## orthorhombic Fe2Pt3Ni3 (Pmmm, orthorhombic)
EAM (force field) results
remark: without LO-TO splitting
highest zone-center phonon: 265 cm-1

## orthorhombic La2Sc4InGaN8 (Cmmm, orthorhombic)
SevenNet-0 (machine-learned potential) results
remark: without LO-TO splitting
highest zone-center phonon: 657 cm-1

## rhombohedral Al2O3 (R3m, rhombohedral), +0.75% biaxial strain parallel to (0001)
rigid-ion Morse (force field) results
remark: without LO-TO splitting
highest zone-center phonon: 877 cm-1
experiment: unstrained Al2O3 (corundum, R-3c): highest zone-centre phonon = 751 cm⁻¹ (ceramic, Raman backscattering)

## ZrPtS4 (P2/m)
rVV10 results
remark: without LO-TO splitting
highest zone-center phonon: 326 cm-1

## B1 ZrN
MACE-MPA-0 (machine-learned potential) results
remark: without LO-TO splitting
highest zone-center phonon: 413 cm-1

## rhombohedral Ti3HfCN3 (R3m, rhombohedral)
PET-OMAD-S (machine-learned potential) results
remark: without LO-TO splitting
highest zone-center phonon: 671 cm-1

## rhombohedral In3Ga4N2As5 (R3m, rhombohedral)
PET-OMAD-S (machine-learned potential) results
remark: without LO-TO splitting
highest zone-center phonon: 572 cm-1

## D019 MgCd3 (P63/mmc)
PET-OMat-S (machine-learned potential) results
remark: without LO-TO splitting
highest zone-center phonon: 184 cm-1